Computed values

According to HSE06@PBE, a freestanding sheet of MoSSe has a calculated energy band gap of 2.2 eV.
At the LDA level, a freestanding sheet of InCl<sub>3</sub> shows a calculated energy band gap of 3.9 eV.
According to PBE0@PBE, BiAsSe<sub>2</sub>Te in R3m has a calculated energy band gap of 1.2 eV.
At the PBE level, ordered Sn<sub>0.5</sub>Ge<sub>2.5</sub>N<sub>4</sub> in F-43m (+1.6% strain applied along the [001] axis) shows a calculated energy band gap of 1.3 eV.
At the GLLB-SC level, wurtzite ZnO in P63mc (+3% shear strain between [11-20] and [0001]) shows a calculated energy band gap of 2.4 eV. In experiments on unstrained ZnO (wurtzite, P63mc), the band gap is 3.2 eV.
At the r2SCAN+D3(BJ) level, Ga3AlB2N6 in Cm shows a calculated energy band gap of 1.8 eV.
According to LDA, PbSiAs<sub>2</sub> in R3m (at 1.5 gigapascals) has a calculated energy band gap of 0.0 eV.
At the PBE level, SnHf<sub>3</sub>O<sub>8</sub> in P3m1 ((10-10) in-plane biaxial strain of -3%) shows a calculated energy band gap of 4.0 eV.
According to PBE+D3(BJ), SnCdO<sub>2</sub> in P4mm has a calculated energy band gap of 0.5 eV.
According to GW (G0W0@PBE), NaCl-type LiH (shear strain of +5.4% between the [110] and [001] directions) has a calculated energy band gap of 4.8 eV.
According to PBE, MoWN2 in P3m1 (-1% biaxial strain in the (10-10) plane) has a calculated energy band gap of 0.0 eV.
At the rSCAN level, Sb<sub>3</sub>Te<sub>4</sub> in P6<sub>3</sub>/m shows a calculated energy band gap of 0.0 eV.
According to r²SCAN, ordered Ta<sub>0.75</sub>Nb<sub>0.25</sub>P in P3m1 has a calculated energy band gap of 0.0 eV.
At the PBEsol level, MnFePdNi<sub>5</sub> in P4/mmm ((001) in-plane biaxial strain of -1.5%) shows a calculated energy band gap of 0.0 eV.
According to LDA (VWN), ordered Hf<sub>2.5</sub>Zr<sub>0.5</sub>CN<sub>2</sub> in P-3m1 has a calculated energy band gap of 0.0 eV.
At the PBE level, MgGeN2 in R3m (+1.5% biaxial strain in the (0001) plane) (remark: doubtful: the gap is so narrow that the bands may be crossed or inverted) shows a calculated energy band gap of 0.1 eV. Measurements on MgGeN2 (Pna21) find a band gap of 4.28 eV (film, optical transmittance).